According to SevenNet-0 (machine-learned potential), Ga5AlPSb5 (space group Cm) has a Debye temperature derived from elastic moduli of 206.9 K. According to DFT-r2SCAN, LiFeF4 (space group I41/amd) (remark: not the ground state) has a net magnetization of 0.83 μB per atom. According to DFT-PBE, Bi2TiAlO6 (space group P4/mmm) (at 9 GPa) has a relative volume change of -4.447 %. At the PBE+D3 level, A-type La2O3 (+1% [1-100] uniaxial strain) shows a calculated band gap of 3.81 eV. In the lab, unstrained La2O3 (P-3m1) shows a band gap of 5.5 eV (optical edge). According to HSE06@PBE, Cs2YAgCl6 (space group P4/mmm) (ordering with P4/mmm symmetry, 67% of pairs unlike) has a calculated band gap of 4.12 eV. At the DFT-PBE level, PdNiIn2Sn4 (space group P-3m1) shows a D(E) averaged from about 0.2 eV below to about 0.2 eV above E_F of 0.435 states/eV per atom. At the revPBE level, Zr2NiAuIn (space group Cmmm) (+2.4% [001]/[010] shear strain) shows a calculated band gap of 0.00 eV. According to DFT (LDA), SnGeS2 (space group Cm) (+0.75% (001) biaxial strain) has a unit-cell edge length a of 6.814 Å, a lattice constant b of 3.901 Å, a c-axis length of 6.724 Å, a ρ of 5.034 g cm⁻³, a mean nearest-neighbour distance of 2.614 Å and a first-shell S bond distance (max.) of 2.925 Å. According to DFT-PBE, Ca3Mn4Ge4 (space group I-43m) has a mean atomic volume of 19.1 A^3/atom. At the PET-OMAD-S (machine-learned potential) level, Pb3C2Ge (space group P3m1) shows an incompressibility of 60 GPa. At the LDA (VWN) level, PdPtNi2 (space group P2/m) shows a net magnetization of 0.50 μB per atom. At the DFT-PBEsol level, otavite (CdCO3) (space group R-3c) (+1.5% (10-10) biaxial strain) shows an effective mass of electrons of 0.58 m_e. According to DFT-PBE, Mg3MnTe4 (space group P-4m2) has a mean atomic volume of 33.6 A^3/atom. At the PBE+D3(BJ) level, ZrSe2 (space group P-3m1) (-1.5% [11-20] uniaxial strain) (remark: without LO-TO splitting) shows a maximum zone-center phonon frequency (no LO-TO splitting) of 253 cm⁻¹. According to EAM (force field), PdCoNi (space group P-6m2) has an incompressibility of 154 GPa. At the DFT-PBE level, Ga2AlBAs4 (space group P3m1) (-3% [1-100] uniaxial strain) shows a strain energy E_s of 6.687 meV per atom and a uniaxial stress (+ tensile, − compressive) of -3.426 GPa. According to DFT-PBEsol, RuCoSi4 (space group P4/mmm) (under an applied pressure of 4 GPa) has a calculated band gap of 0.00 eV. According to DFT (LDA), ZrTiO4 (space group I-4m2) (-1% biaxial strain in the (001) plane) (remark: doubtful) has a m_h* (harmonic average over directions) of 2.866 m_e. According to DFT-r2SCAN, MoWS2Se2 (space group P-6m2) has a m_h* (harmonic average over directions) of 0.715 m_e. According to DFT-r2SCAN, TiF2Cl2 (space group Cmmm) (-0.5% (010) biaxial strain) has a calculated band gap of 1.48 eV. According to PET-OMAD-S+D3(BJ) (machine-learned potential), Ga3AlP3Sb (space group P3m1) (biaxially strained by +3% in the (10-10) plane, cell otherwise fixed) has a strain energy E_s of 20.03 meV per atom and an avg. in-plane stress (+ = tension) of 4.668 GPa. At the DFT-PBEsol level, α-Zn3P2 (biaxially strained by +2% in the (001) plane, cell otherwise fixed) shows a mean nearest-neighbour distance of 2.364 Å, a shortest P–neighbor distance in the first coordination shell of 2.335 Å and a first-shell P bond distance (max.) of 2.594 Å. According to PET-OMAD-S+D3(BJ) (machine-learned potential), ilmenite CdSnO3 (+0.8% [0001] uniaxial strain) has a strain energy E_s of 0.289 meV per atom and a uniaxial stress (+ tensile, − compressive) of 0.905 GPa. At the PET-MAD-S 1.6 (machine-learned potential) level, TaSiC2 (space group P3m1) shows a Voigt–Reuss–Hill shear modulus of 115.5 GPa, a modulus of elasticity (Hill average) of 293.4 GPa, an elastic stiffness constant C11 of 382.9 GPa, an elastic stiffness constant C12 of 103.5 GPa, an elastic stiffness constant C13 of 126.6 GPa and an elastic stiffness constant C33 of 442.2 GPa.